DFT results

[HSE06@PBE] zinc-blende GaP, (110) facet, film thickness 3.8 Å: valence band maximum below the vacuum level = 6.03 eV [experimental value: ionisation energy 6.01 eV ((110) face)]
[PBEsol] CdZnO2, (11-20) film, about 8 Å thick (on the ordered crystal's own axes): valence band maximum below the vacuum level = 5.79 eV
[PBEsol] SnGeTe2 [Cm], (010) surface, 10.7 Å film: valence band maximum below the vacuum level = 4.50 eV
[PBE] WSeTe, neutral tellurium vacancy in a sheet, 36 atoms per supercell (remark: doubtful): valence band maximum below the vacuum level = 5.25 eV
[PBE+D3(BJ)] ordered InSe0.5S0.5 [R3m, rhombohedral], free-standing 2D crystal, thickness of 3 layers (remark: doubtful): valence band maximum below the vacuum level = 5.47 eV
[LDA] ordered SnSe1.25S0.75, free-standing 2D crystal: valence band maximum below the vacuum level = 6.30 eV
[PBE] Sc2O3 [R3m, rhombohedral], (11-20) facet, film thickness 10.2 Å: valence band maximum below the vacuum level = 5.25 eV
[LDA] rock-salt AgCl, (001) facet, film thickness 10.9 Å: valence band maximum below the vacuum level = 5.70 eV [experimental value: AgCl (Fm-3m): ionisation energy 6 eV (photoemission threshold)]
[r2SCAN+rVV10] B2CSe [R3m], sheet, 4 layers (remark: doubtful): valence band maximum below the vacuum level = 3.54 eV
[PW91] CsI3 [Pnma, orthorhombic], (001) facet, film thickness 10.5 Å: valence band maximum below the vacuum level = 6.06 eV
[revPBE+D3(BJ)] In6Se3Te2S [Cm, monoclinic], free-standing 2D crystal, 1 ML (remark: doubtful): valence band maximum below the vacuum level = 5.69 eV
[PBE+D3(BJ)] SnZnSe2 [R3m, rhombohedral], free-standing 2D crystal, thickness of 2 layers (remark: doubtful): valence band maximum below the vacuum level = 4.53 eV
[PBE+D3(BJ)] TiSSe [R3m, rhombohedral], free-standing 2D crystal, 1 ML: valence band maximum below the vacuum level = 6.17 eV
[r2SCAN] ZnGa2S4 [I-42m, tetragonal], (101) facet, film thickness 18.6 Å: valence band maximum below the vacuum level = 6.55 eV
[PBEsol] ordered Sn0.25Si0.75 [Fmm2, orthorhombic], (010) facet, hydrogen-terminated film, 19.3 Å thick: valence band maximum below the vacuum level = 4.28 eV
[optB88-vdW] TiO2 [Pnma, orthorhombic], (001) facet, film thickness 18.0 Å: valence band maximum below the vacuum level = 6.61 eV [experimental value: TiO2 (P42/mnm): ionisation energy 7.57 eV (single crystal, (001) face, UPS work function plus XPS valence-band edge)]